We ran DFT (r2SCAN) on hexagonal In₆Sr₂BaO₁₂ in P6̄ (remark: without LO-TO splitting) and found that its highest phonon wavenumber at q = 0 (without LO–TO splitting) is 590 cm-1. Measurements on RbN3 (I4/mcm) find a highest zone-centre phonon of 2008 cm⁻¹ (infrared). When alpha-rubidium azide is calculated with DFT (r2SCAN) (remark: without LO-TO splitting), the highest phonon wavenumber at q = 0 (without LO–TO splitting) is 2101 cm-1. We ran r2SCAN+rVV10 on K3Sb in P63/mmc (remark: has imaginary modes; without LO-TO splitting) and found that its highest phonon wavenumber at q = 0 (without LO–TO splitting) is 138 cm-1. We ran r2SCAN+rVV10 on orthorhombic BaKPS₄ in Pnma (remark: without LO-TO splitting) and found that its highest phonon wavenumber at q = 0 (without LO–TO splitting) is 585 cm-1. When cubic Zn₄OS₃ in P4̄3m is calculated with DFT (r2SCAN) (remark: without LO-TO splitting), the highest phonon wavenumber at q = 0 (without LO–TO splitting) is 400 cm-1. We ran DFT (r2SCAN) on Be2TeSe in P-4m2 (remark: without LO-TO splitting) and found that its highest phonon wavenumber at q = 0 (without LO–TO splitting) is 567 cm-1. We ran DFT (r2SCAN) on CuGaTiSe3 in Cmcm (remark: has imaginary modes; without LO-TO splitting) and found that its highest phonon wavenumber at q = 0 (without LO–TO splitting) is 270 cm-1. We ran r2SCAN+rVV10 on orthorhombic La₂OSe₂ in Pnma (remark: without LO-TO splitting) and found that its highest phonon wavenumber at q = 0 (without LO–TO splitting) is 449 cm-1.